Computed values

Q: What does rVV10 give for Sn3Hf2S4Se6 [P3m1] (remark: without LO-TO splitting)?
A: The highest optical phonon frequency at Γ is 306 cm⁻¹.

Q: What does DD-r2SCANH give for monoclinic BaCO3 [P21/m]?
A: The calculated energy gap is 8.37 eV.

Q: What does r2SCAN+SOC give for La2AgAl7 intermetallic [P-4m2]?
A: The calculated energy gap is 0.00 eV.

Q: What does MS1 give for Ti3VSi2 [Cmmm]?
A: The near-Fermi-level density of states (DOS, window half-width ≈ 0.2 eV) is 0.706 states/eV per atom.

Task: estimate the MACE-MPA-0 (machine-learned potential) result for NiCu3 intermetallic [Pmmm].
Answer: volume per atom 11.7 Å³ per atom

Q: What does EAM (force field) give for CoCu7 intermetallic [Fmmm]?
A: The Debye characteristic temperature from elastic data is 352.6 K.

Q: What does DFT-PBEsol give for AgRb2GaF6 [P-3m1]?
A: The frequency of the lowest Γ-point optical mode (negative values denote imaginary frequencies) is 44.77 cm⁻¹, the ⟨ε_∞⟩ is 2.156, the zero-frequency electronic refractive index (directional average) is 1.468 and the double refraction (n_e − n_o) is 0.051.

Task: estimate the r2SCAN+rVV10 result for TiVCN [R3m].
Answer: near-Fermi-level density of states (DOS, window half-width ≈ 0.2 eV) 0.408 states/eV per atom, average Fermi velocity 4.385 10⁵ m/s, ħω_p (directional average) 5.089 eV, ab-plane unscreened plasma frequency 5.526 eV, bare c-axis plasma frequency ω_p,c 4.079 eV and direction-averaged ρλ 9.462 10⁻¹⁶ Ω m²

When WSe2 (P63/mmc) is measured, the density is 9.32 g/cm³.
Q: What does DFT-r2SCAN give for tungsten diselenide [P4_2/mnm]?
A: The density is 8.844 g/cm³, the mean nearest-neighbor separation is 2.497 angstrom, the lattice parameter a is 6.151 angstrom, the unit-cell parameter c is 3.392 angstrom and the average distance from the W site to its 4 nearest neighbors is 2.504 angstrom.

In the lab, SnNi3 (Pm-3m) shows a volume of 13.03 Å³/atom (diffraction).
Task: estimate the PET-OMAD-S (machine-learned potential) result for Cu3Au-type SnNi3.
Answer: volume per atom 12.4 Å³ per atom

Q: What does DFT-PBEsol give for Cd3Mg3Se5Te [P3m1]?
A: The electron effective mass m* is 0.12 m_e.

Task: estimate the BEEF-vdW result for GaIn3AsPSb2 [Cm] (-1.5% (001) biaxial strain).
Answer: calculated energy gap 0.00 eV

Task: estimate the B3PW91 result for zinc indium aluminum oxide (Zn2InAl3O8) [R-3m].
Answer: calculated energy gap 4.87 eV

Q: What does PET-OMAD-S (machine-learned potential) give for GaCu2BS4 [I-4]?
A: The elastic tensor component C44 is 61.72 GPa, the Hill-averaged Poisson ratio is 0.301, the longitudinal wave speed c_L in a polycrystal is 6.053 km s⁻¹, the polycrystalline shear wave velocity is 3.231 km s⁻¹ and the Debye characteristic temperature from elastic data is 427.1 K.

Task: estimate the PET-OMAD-S (machine-learned potential) result for Na2ClBr [P-4m2].
Answer: volume per atom 32.1 Å³ per atom

Q: What does DFT-r2SCAN give for cesium potassium telluride (CsKTe) [R-3m]?
A: The density is 3.147 g/cm³, the mean nearest-neighbor separation is 3.591 angstrom, the lattice parameter a is 6.017 angstrom, the unit-cell parameter c is 30.26 angstrom and the average distance from the Te site to its 8 nearest neighbors is 3.720 angstrom.

Task: estimate the DFT-HSE06 result for MgKPCl6 [P312].
Answer: calculated minimum direct energy gap 4.101 eV

Task: estimate the DFT-HSE06 result for BaSrAu2 intermetallic [P4/mmm].
Answer: elastic tensor component C33 59.66 GPa, elastic tensor component C44 14.80 GPa, Hill-averaged Poisson ratio 0.306, longitudinal wave speed c_L in a polycrystal 2.549 km s⁻¹, polycrystalline shear wave velocity 1.348 km s⁻¹ and Debye characteristic temperature from elastic data 143.9 K

Q: What does DFT-HSE06 give for SnHg2GeAs4 [I-42m]?
A: The near-Fermi-level density of states (DOS, window half-width ≈ 0.4 eV) is 0.076 states/eV per atom.

Q: What does OFR2 give for zirconium copper aluminum germanide (Zr3CuAl3Ge2) [P-62m] (remark: doubtful: it includes the strain energy of another functional's geometry)?
A: The ΔE_f is -0.62 eV atom⁻¹.

Q: What does vdW-DF2 give for manganese lead oxide (MnPbO3) [R-3]?
A: The net magnetization is 0.00 Bohr magnetons per atom.

Q: What does SevenNet-0 (machine-learned potential) give for CaScCu2Pb2 intermetallic [P-3m1] (under biaxial strain of +1.5% in the (0001) plane, other dimensions fixed)?
A: The frequency of the lowest Γ-point optical mode (negative values denote imaginary frequencies) is 46.65 cm⁻¹.

Q: What does B1WC give for indium aluminum nitride (In2AlN3) [P3m1] (under an applied pressure of 5 GPa)?
A: The calculated energy gap is 1.51 eV.

Task: estimate the r2SCAN+SOC result for rubidium zinc antimonide (Rb4ZnSb2) [R-3m].
Answer: directionally averaged hole effective mass (harmonic mean) 2.119 m_e